KNaSe3 in Cmc21 was studied in r2SCAN+rVV10, where its size of the Na NMR quadrupolar coupling CQ equals 1.04 MHz and its highest Na NQR frequency equals 0.598 MHz.

Al9 Ni2 in No. 14 was studied in DFT-r2SCAN, where its occupation n_3d per Ni atom equals 8.9, its nickel 3d band centre (filled states only, Fermi level at zero) equals -3.17 eV, its occupation n_3p per Al atom equals 2.1 and its aluminum 3p band centre (filled states only, Fermi level at zero) equals -4.48 eV.

Cu1 Pa1 S3 Tl1 in No. 63 was studied in DFT-r2SCAN, where its separation of the two highest valence bands in the VBM spin channel equals 0.00 eV.

Ba3 Mg2 O9 Pu1 in No. 164 was studied in DFT-r2SCAN, where its DOS at EF with SOC equals 0.15 per eV per atom.

Ag1 In2 Se4 in No. 111 was studied in r2SCAN+rVV10, where its ε2^inter(3 eV) equals 2.6 and its ε2^inter(5 eV) equals 7.5.

Within DFT-r2SCAN, Y3Pt7Ga4 in C2/m is found to have an average interband contribution to Im(ε) in the 800–2500 nm range of 38.

Within r2SCAN+rVV10, Bi1 Rb4 S8 Sm3 in No. 166 is found to have a basal-plane hole effective mass of 1.1 m0 and a hole effective mass along the c axis of 9.7 m0.

Within DFT-HSE06, Ag1 P1 S4 Zn1 in No. 33 is found to have a calculated direct gap Eg^dir of 3.47 eV and a calculated Eg^SOC of 3.39 eV. In the lab, Ag1 P1 S4 Zn1 (Pna21) shows a band gap of 2.76 eV (powder, optical gap).

In3 Ta1 Zr4 in No. 139 was studied in DFT-r2SCAN, where its ρ × λ (worst axis) equals 56.0 ×10⁻¹⁶ Ω m².

Within DFT-r2SCAN, ordered Ba0.5Ca0.5Sn in No. 63 is found to have an abs. cross section per particle volume (small sphere in water, 400–700 nm) of 13 μm²/μm³ and an abs. cross section per particle volume (small sphere in water, 700–1350 nm) of 3.6 μm²/μm³.

Within r2SCAN+U+rVV10, Ag1 Br6 Mn1 Sc1 in No. 163 is found to have a dNN(Sc–Br) of 2.65 Å, a dNN(Mn–Br) of 2.68 Å and a dNN(Ag–Br) of 2.86 Å.

Within DFT-r2SCAN, Rb3LiSi4 in Pnma is found to have an average electron effective mass of 0.54 m0.

Au1 Np1 Sr1 Te3 in No. 63 was studied in r2SCAN+rVV10 shifted to the HSE06 gap, where its RI (long-wavelength limit) equals 3.12, its ε_inf equals 9.75, its index of refraction at 589 nm equals 3.64, its zero-frequency electronic birefringence Δn(0) equals 0.054, its Δn at 589 nm equals 0.319 and its direct absorption onset at α = 1 μm⁻¹ equals 1.22 eV.

Al6 Fe6 La1 in No. 71 was studied in DFT-r2SCAN, where its magnetic moment equals 1.00 μ_B/atom.

C13H13ClN2O3 in No. 4 was studied in r2SCAN+rVV10, where its average QTAIM atomic volume of C equals 9.6 Å3, its average QTAIM atomic volume of H equals 5.4 Å3, its average QTAIM atomic volume of O equals 17.0 Å3, its average QTAIM atomic volume of N equals 15.8 Å3 and its average QTAIM atomic volume of Cl equals 30.3 Å3.

Within DFT-r2SCAN, TiTaB2 in Amm2 is found to have a volume of 10.9 Å³ per atom.

Within DFT-r2SCAN, Os1 P1 Zr1 in No. 62 is found to have a D(EF) of 0.53 per eV per atom.

HfTaC in P3m1 was studied in DFT-r2SCAN, where its mean Bader charge on hafnium atoms equals 1.43 e, its mean Bader charge on tantalum atoms equals 0.64 e and its mean Bader charge on carbon atoms equals -2.07 e.

Within DFT-HSE06, Co1 Ni1 O6 Y2 in No. 148 is found to have a size of the largest magnetic moment inside any nickel atomic sphere of 1.61 μB and a size of the largest magnetic moment inside any cobalt atomic sphere of 1.24 μB.

Within r2SCAN with spin–orbit coupling, Cs3Al2Bi3 in P21/m is found to have a spin splitting of the valence band of 0.00 meV, a k-linear spin-splitting coefficient of the valence band of 0.00 eV Å, a SOC-induced conduction-band spin splitting of 0.00 meV and a conduction-band spin-splitting constant α of 0.00 eV Å.

Within r2SCAN+U, orthorhombic perovskite KMnF3 in No. 62 is found to have a calculated energy gap of 4.17 eV.

CrNb3S6 in P6322 was studied in DFT-r2SCAN, where its ρ × λ (worst axis) equals 154 ×10⁻¹⁶ Ω m² and its spin polarisation of the current equals 51 %.

Within DFT-r2SCAN, MgRuIr6 in P4/mmm is found to have a volume of 14.2 Å³ per atom.

C1 Ge3 Nd5 in No. 193 was studied in DFT-r2SCAN, where its volume equals 25.5 Å³ per atom.